First-principles data

[r2SCAN meta-GGA] Eu2Te4O11(101) slab [No. 15]: surface energy σ = 0.35 J/m²
[r2SCAN meta-GGA] cubic Sc2O3: B_0 = 182 GPa [experiment: bulk modulus 189 GPa (powder, equation of state)]
[r2SCAN meta-GGA] CuGeB6(010) slab [No. 64]: electron work function = 5.26 eV
[r2SCAN meta-GGA] Zr2Ge2PS [P4/nmm]: volumetric mass density = 6.05 g cm⁻³, decomposition energy ΔE_d (compound minus competing phases) = 80 meV atom⁻¹, cohesive energy = 5.34 eV per atom, DOS at the Fermi level = 0.14 per eV per atom
[r2SCAN meta-GGA] ordered CdSiSb0.5As1.5 [No. 5]: V/N = 25.4 Å^3/atom
[RPBE] Ni3SbAs(001) slab [No. 62] (remark: on (001), next to Ni): dissociative adsorption barrier of gas-phase H2 (RPBE) = 0.44 eV, E_TS for H2 dissociation in RPBE = 0.44 eV, E_ads(dissociated H2, adjacent fragments, RPBE) = 0.23 eV
[RPBE] Ni3In2Sb(0001) slab [No. 191], slab: large: RPBE ΔE_ads(*H) = -0.48 eV, RPBE ΔE_ads(*Cl) = -0.60 eV, ΔE_H* − ΔE_Cl* (RPBE) = 0.12 eV
[r²SCAN+rVV10] Mg8MoCd7Sn15BAs32 [No. 1]: maximum local moment m_max = 1.76 μ_B, magnetic polarization J = 0.00 T, FM stabilisation energy against the most favourable competing order = -2 meV per magnetic atom
[r²SCAN+rVV10] CdIn10SnTe12Se6 [No. 1]: V/N = 33.8 Å^3/atom
[HSE06 hybrid DFT] In4Sn3O12 [No. 2]: net magnetization = 0.00 μB/atom
[a hydrogen-like model (on r²SCAN+rVV10's band mass)] Hg3SeS2 [Cc], S vacancy (remark: a hydrogen-like estimate): depth of the deepest anion vacancy level from the nearest band edge (HSE06) = 0.01 eV, E_C − E_D (HSE06) = 0.00 eV
[r2SCAN meta-GGA] ScZr2N [No. 164], He at an interstitial site (He_i): E_b of one added He atom = -1.75 eV, volume occupied by a single inserted He atom = 2.7 Å3, Δμ_tot of the cell upon incorporation of a single He atom = 0.41 μ_B
[r2SCAN meta-GGA] Mg2PdO4 [No. 1]: net magnetization = 0.00 μB/atom
[r²SCAN, without spin-orbit coupling, over all directions] CaCu2O2 [No. 141]: effective mass of electrons = 0.27 mₑ
[r2SCAN meta-GGA] Y5Ta2O12(11-2) slab [No. 12]: VBM depth below vacuum = 2.97 eV
[an optimally tuned hybrid (PBE-based, with a spin-orbit correction)] TaO(AsO4) [No. 14]: computed E_g,dir − E_g,fund (OT hybrid functional) = 0.02 eV
[r2SCAN meta-GGA] Ba3SiO5 [No. 140], O interstitial (O_i): E_b of one added O atom = 0.09 eV, volume occupied by a single inserted O atom = 11.7 Å3, Δμ_tot of the cell upon incorporation of a single O atom = 0.00 μ_B
[HSE06+D3] Ru8PdPt [No. 160]: V/N = 13.1 Å^3/atom
[r2SCAN meta-GGA] CuGeAsSe [No. 160]: E_f = -0.19 eV per atom
[r2SCAN meta-GGA] Tl4RhRu3O14 [No. 51]: B_0 = 174 GPa
[r2SCAN meta-GGA] Cu6P2Se5S3 [Pm]: net magnetization = 0.00 μB/atom
[r2SCAN meta-GGA] W8Fe2Al [No. 129] (remark: the magnetic order is undecided): maximum local moment m_max = 2.71 μ_B, magnetic polarization J = 0.31 T, Fermi-level spin polarization magnitude = 17 %, FM stabilisation energy against the most favourable competing order = 0.0 meV per magnetic atom
[r²SCAN+rVV10] Li2VF6 [No. 10]: volumetric mass density = 3.12 g cm⁻³, cohesive energy = 4.69 eV per atom
[r2SCAN meta-GGA] Rb3MnRh2Sn5O16 [No. 2]: B_0 = 62 GPa